Computed values

1. Nb5Si3(100) [I4/mcm]/TaN(100) [Fm-3m] interface: r²SCAN+rVV10 work of separation (WoS) 3.12 J m⁻², shortest distance across the interface 2.16 Å, junction contact potential 0.789 eV
2. Y2SiO5(10-1) [C2/c]/ThCu2P2(0001) [P-3m1] heterojunction: r²SCAN+rVV10 with HSE06 band edges hole barrier from Y2SiO5 into ThCu2P2 -3.52 eV, electron barrier from ThCu2P2 into Y2SiO5 2.69 eV
3. Fe3C(110) [Pnma]/NdMg2(100) [Fd-3m] interface: r²SCAN+rVV10 work of separation (WoS) 2.77 J m⁻², shortest distance across the interface 2.51 Å, junction contact potential 1.36 eV
4. TiAl(001) [P4/mmm]/TiC(100) [Fm-3m] interface: r²SCAN+rVV10 work of separation (WoS) 4.10 J m⁻², shortest distance across the interface 2.11 Å, junction contact potential 0.0146 eV
5. SnAuLi2 in F-43m: r2SCAN atomic volume 17.0 Å³/atom; vs experimental value: volume = 16.68 Å³/atom (diffraction)
6. Y2N in R-3m: r2SCAN net spin moment 0.00 μB/atom
7. CaCN2(01-12) [R-3m]/MoSe2(0001) [P63/mmc] heterojunction: r²SCAN+rVV10 with HSE06 band edges hole barrier from CaCN2 into MoSe2 -0.261 eV, electron barrier from MoSe2 into CaCN2 3.19 eV
8. Os on AlGaAs2(001): r2SCAN specific interface energy γi 1.95 J m⁻²